[MACE-MPA-0 (machine-learned potential)] HfZr3O8 (P2): mean atomic volume = 12.9 Å^3/atom
[PBEsol] InSe (I4/mcm): mean atomic volume = 26.3 Å^3/atom
[RPBE] calcite CaCO3, under 4 GPa: mean atomic volume = 12.5 Å^3/atom; vs experimental value: CaCO3 (R-3c) at ambient pressure: volume 12.25 Å³/atom (diffraction)
[PET-OMat-S (machine-learned potential)] GaAlNP (P3m1), uniaxial strain ε = +1.2% along [11-20]: mean atomic volume = 16.0 Å^3/atom
[PET-MAD-S 1.6 (machine-learned potential)] WMoSi4 (C2/m), uniaxial strain ε = -1.5% along [001]: mean atomic volume = 13.2 Å^3/atom
[revPBE] cinnabar HgTe: mean atomic volume = 33.2 Å^3/atom; vs experimental value: HgTe (F-43m): volume 33.70 Å³/atom (diffraction)
[PBE] CsKMoF6 (F-43m): mean atomic volume = 20.9 Å^3/atom
[PBE] cotunnite HfO2, -0.75% isotropic strain within the (100) plane: mean atomic volume = 9.9 Å^3/atom; vs experimental value: unstrained HfO2 (P21/c): volume 11.53 Å³/atom (diffraction)